URu3B2 (P6/mmm): calculated and measured properties

Lattice constant a
- expt.: 5.476 Å (hexagonal CeCo3B2 type, subcell)
- calculated, PBEsol: 5.445 Å

Lattice constant c
- expt.: 2.96 Å (diffraction)
- calculated, PBEsol: 2.94 Å

Debye temperature
- expt.: 249 K (calorimetric, T^3 term of low-temperature specific heat)
- calculated, r2SCAN: 486 K

Volume
- expt.: 12.81 Å³/atom (diffraction)
- calculated, PBEsol: 12.58 Å³/atom
- calculated, PBE: 12.97 Å³/atom
- calculated, MS-B86bl: 12.7 Å³/atom
- calculated, r2SCAN: 12.89 Å³/atom
- calculated, PET-OMat-S (machine-learned potential): 12.96 Å³/atom